| crystal | symmetry | theory | remark | result | observed |
|---|---|---|---|---|---|
| low-temperature Ru2Ge3 | - | r²SCAN | - | maximum phonon frequency 347 1/cm; highest Γ-point LO phonon wavenumber 347 1/cm; first moment of the normalized phonon density of states 193 1/cm; Debye temperature from the first moment of the phonon density of states 370 K; largest phonon DOS gap 0 1/cm; ZPE 35.9 meV atom⁻¹ | Debye temperature = 435 K (room-temperature modification, 1.5 to 5 K, calorimetric, heat capacity) |
| V3CoO8 | P1, triclinic | r²SCAN+U | - | maximum phonon frequency 1026 1/cm; highest Γ-point LO phonon wavenumber 1019 1/cm; first moment of the normalized phonon density of states 396 1/cm; Debye temperature from the first moment of the phonon density of states 759 K; largest phonon DOS gap 32 1/cm; ZPE 73.6 meV atom⁻¹ | - |
| Pd2Se3 | Cmcm, orthorhombic | r²SCAN+rVV10 | - | maximum phonon frequency 264 1/cm; first moment of the normalized phonon density of states 154 1/cm; Debye temperature from the first moment of the phonon density of states 295 K; largest phonon DOS gap 6 1/cm; ZPE 28.6 meV atom⁻¹; heat capacity per unit mass at constant volume and 298 K 0.263 J/g·K | - |
| Cr4GeS8 | F-43m | r²SCAN | may be too low, without LO-TO splitting | maximum phonon frequency 395 1/cm | - |
| BaW2TeO9 | P21 | r²SCAN | - | maximum phonon frequency 956 1/cm; highest Γ-point LO phonon wavenumber 954 1/cm; first moment of the normalized phonon density of states 366 1/cm; Debye temperature from the first moment of the phonon density of states 702 K; largest phonon DOS gap 69 1/cm; ZPE 68.0 meV atom⁻¹ | - |
| Zr3O3N2 | Cmc21, orthorhombic | r²SCAN | - | maximum phonon frequency 863 1/cm; highest Γ-point LO phonon wavenumber 863 1/cm; first moment of the normalized phonon density of states 370 1/cm; Debye temperature from the first moment of the phonon density of states 711 K; largest phonon DOS gap 21 1/cm; ZPE 68.9 meV atom⁻¹ | - |
| η-Ni2W4C | - | r²SCAN | - | maximum phonon frequency 704 1/cm; first moment of the normalized phonon density of states 240 1/cm; Debye temperature from the first moment of the phonon density of states 460 K; largest phonon DOS gap 336 1/cm; ZPE 44.6 meV atom⁻¹; heat capacity per unit mass at constant volume and 298 K 0.176 J/g·K | - |
| Ba2P2TeO9 | P-1 | r²SCAN | - | maximum phonon frequency 1178 1/cm; highest Γ-point LO phonon wavenumber 1172 1/cm; first moment of the normalized phonon density of states 420 1/cm; Debye temperature from the first moment of the phonon density of states 807 K; largest phonon DOS gap 146 1/cm; ZPE 78.2 meV atom⁻¹ | - |
| 6H-IrSrO3 | - | r²SCAN | has imaginary modes; may be too low, without LO-TO splitting | maximum phonon frequency 651 1/cm | - |
| BiB2O5H | P31, trigonal | r²SCAN | - | maximum phonon frequency 3588 1/cm; highest Γ-point LO phonon wavenumber 3578 1/cm; first moment of the normalized phonon density of states 685 1/cm; Debye temperature from the first moment of the phonon density of states 1314 K; largest phonon DOS gap 2272 1/cm; ZPE 127.3 meV atom⁻¹ | - |
| BaK4Si3O9 | Ama2, orthorhombic | r²SCAN | - | maximum phonon frequency 1086 1/cm; highest Γ-point LO phonon wavenumber 1083 1/cm; first moment of the normalized phonon density of states 376 1/cm; Debye temperature from the first moment of the phonon density of states 720 K; largest phonon DOS gap 198 1/cm; ZPE 69.8 meV atom⁻¹ | - |
| NiN3O9 | Ima2, orthorhombic | r²SCAN+U | may be too low, without LO-TO splitting | maximum phonon frequency 1502 1/cm | - |
| NiCa2TeO6 | P21/c, monoclinic | r²SCAN+U | - | maximum phonon frequency 738 1/cm; highest Γ-point LO phonon wavenumber 729 1/cm; first moment of the normalized phonon density of states 353 1/cm; Debye temperature from the first moment of the phonon density of states 677 K; largest phonon DOS gap 50 1/cm; ZPE 65.6 meV atom⁻¹ | - |
| Sr3GdRhO6 | R-3c | r²SCAN | - | maximum phonon frequency 577 1/cm; highest Γ-point LO phonon wavenumber 574 1/cm; first moment of the normalized phonon density of states 283 1/cm; Debye temperature from the first moment of the phonon density of states 543 K; largest phonon DOS gap 12 1/cm; ZPE 52.6 meV atom⁻¹ | - |
| Ni3P | I-4 | r²SCAN | - | maximum phonon frequency 428 1/cm; first moment of the normalized phonon density of states 228 1/cm; Debye temperature from the first moment of the phonon density of states 437 K; largest phonon DOS gap 47 1/cm; ZPE 42.3 meV atom⁻¹; heat capacity per unit mass at constant volume and 298 K 0.430 J/g·K | - |
| nickel monosilicide | Pmmn, orthorhombic | r²SCAN | - | maximum phonon frequency 441 1/cm; first moment of the normalized phonon density of states 253 1/cm; Debye temperature from the first moment of the phonon density of states 486 K; largest phonon DOS gap 26 1/cm; ZPE 47.1 meV atom⁻¹; heat capacity per unit mass at constant volume and 298 K 0.503 J/g·K | NiSi (Pnma): Debye temperature = 497 K (single crystal, calorimetric, T^3 term of the low-temperature specific heat) |
| SmTiO3 | Pnma | r²SCAN+U | - | maximum phonon frequency 657 1/cm; highest Γ-point LO phonon wavenumber 656 1/cm; first moment of the normalized phonon density of states 326 1/cm; Debye temperature from the first moment of the phonon density of states 626 K; largest phonon DOS gap 56 1/cm; ZPE 60.7 meV atom⁻¹ | - |
| Al2Ca3As4 | Pnnm, orthorhombic | r²SCAN | - | maximum phonon frequency 372 1/cm; highest Γ-point LO phonon wavenumber 368 1/cm; first moment of the normalized phonon density of states 186 1/cm; Debye temperature from the first moment of the phonon density of states 358 K; largest phonon DOS gap 0 1/cm; ZPE 34.7 meV atom⁻¹ | - |
| epsilon-VO(PO4) | Cc | r²SCAN | - | maximum phonon frequency 1201 1/cm; highest Γ-point LO phonon wavenumber 1201 1/cm; first moment of the normalized phonon density of states 505 1/cm; Debye temperature from the first moment of the phonon density of states 968 K; largest phonon DOS gap 263 1/cm; ZPE 93.9 meV atom⁻¹ | - |
| K3B6O10Cl | R3m | r²SCAN | - | maximum phonon frequency 1468 1/cm; highest Γ-point LO phonon wavenumber 1439 1/cm; first moment of the normalized phonon density of states 583 1/cm; Debye temperature from the first moment of the phonon density of states 1119 K; largest phonon DOS gap 118 1/cm; ZPE 108.5 meV atom⁻¹ | - |
| ScGeTaO6 | P42nm, tetragonal | r²SCAN | - | maximum phonon frequency 844 1/cm; first moment of the normalized phonon density of states 394 1/cm; Debye temperature from the first moment of the phonon density of states 756 K; largest phonon DOS gap 11 1/cm; ZPE 73.3 meV atom⁻¹; heat capacity per unit mass at constant volume and 298 K 0.416 J/g·K | - |
| Ni2MgO4 | I41/amd, tetragonal | r²SCAN+U | may be too low, without LO-TO splitting | maximum phonon frequency 700 1/cm | - |
| CaH2P4O12 | P21/c, monoclinic | r²SCAN | - | maximum phonon frequency 2892 1/cm; highest Γ-point LO phonon wavenumber 2892 1/cm; first moment of the normalized phonon density of states 639 1/cm; Debye temperature from the first moment of the phonon density of states 1225 K; largest phonon DOS gap 1418 1/cm; ZPE 118.8 meV atom⁻¹ | - |
| In2Sn3S7 | P21/m | r²SCAN | - | maximum phonon frequency 322 1/cm; first moment of the normalized phonon density of states 170 1/cm; Debye temperature from the first moment of the phonon density of states 325 K; largest phonon DOS gap 0 1/cm; ZPE 31.5 meV atom⁻¹; heat capacity per unit mass at constant volume and 298 K 0.345 J/g·K | - |